DFT results

Task: estimate the r²SCAN+rVV10 result for Sb3AsTe6 [P2_1/m, No. 11].
Answer: V/N 33.6 Å³ per atom

Task: estimate the a fit to the RPA's screening (on r²SCAN's bands) result for BaBS3 [Pnnm, No. 58].
Answer: reciprocal screening length 1.18 Å⁻¹

Q: What does DD-r²SCANH with spin-orbit coupling give for SrY2O4 [Pnma]?
A: The calculated energy band gap is 6.49 eV.
Measurements on it find a band gap of 6.1 eV (vacuum-ultraviolet reflectance).

Task: estimate the r²SCAN+rVV10 result for Ba2Pd2Sn [Immm].
Answer: V/N 27.5 Å³ per atom